Simulation summary

Q: What does LDA give for a two-dimensional (2D) nanosheet of As₂Se₃ [P2₁/c] (thickness of 2 layers)?
A: The electron affinity (EA) is 4.30 eV.

Task: estimate the GGA-PBE result for the (110) surface of zinc-blende SiGe [F-43m] (3.9 Å film, hydrogen-capped).
Answer: electron affinity (EA) 2.83 eV

Task: estimate the HSE result for the (110) surface of zinc-blende BP (6.4 Å thick).
Answer: electron affinity (EA) 4.84 eV

Task: estimate the RPBE result for the (010) surface of Ge2SSe [Cm] (3.8 Å film).
Answer: electron affinity (EA) 3.77 eV

Task: estimate the rVV10 result for a two-dimensional (2D) nanosheet of Bi₃Sb₅S₆Se₆ (remark: doubtful).
Answer: electron affinity (EA) 4.73 eV

Q: What does GGA-PBEsol give for the (001) surface of tetragonal GeO₂ (7.2 Å thick)?
A: The electron affinity (EA) is 6.41 eV.

Task: estimate the GGA-PBE result for the (010) surface of ZrHfO₄ [P2₁/m] (7.1 Å thick).
Answer: electron affinity (EA) 2.40 eV

Task: estimate the HSEsol result for the (010) surface of GeSc₂Se₂Te₂ [Imm2] (8.5 Å thick).
Answer: electron affinity (EA) 3.92 eV

Task: estimate the RPBE result for the (112̄0) surface of CuPt-type Ga₂AsSb (8.5 Å thick).
Answer: electron affinity (EA) 3.83 eV

Q: What does PBE+D3(BJ) give for a two-dimensional (2D) nanosheet of GaInSSe [R3m] (number of layers: 1)?
A: The electron affinity (EA) is 4.50 eV.

Task: estimate the GGA-PBE result for the (100) surface of CuNaO₂ [C2/m] (8.6 Å thick).
Answer: electron affinity (EA) 5.10 eV

Task: estimate the r²SCAN result for the (001) surface of CdO [Fm3̄m] (18.8 Å thick).
Answer: electron affinity (EA) 4.78 eV

Q: What does GGA-PBEsol give for the (100) surface of InLiO₂ [I4₁/amd] (4.3 Å thick)?
A: The electron affinity (EA) is 3.66 eV.

Q: What does vdW-DF give for the (11-20) surface of Cd2SeTe [R3m] (4.5 Å film)?
A: The electron affinity (EA) is 3.65 eV.

Experimentally, CaSe (Fm-3m) has an electron affinity of 2.32 eV (temperature dependence of conductivity and thermionic emission).
Q: What does GGA-PBEsol give for the (001) surface of B1 CaSe (11.8 Å thick)?
A: The electron affinity (EA) is 2.75 eV.

Task: estimate the GGA-PBE result for the (112̄0) surface of InBP₂ [R3m] (7.4 Å thick).
Answer: electron affinity (EA) 4.40 eV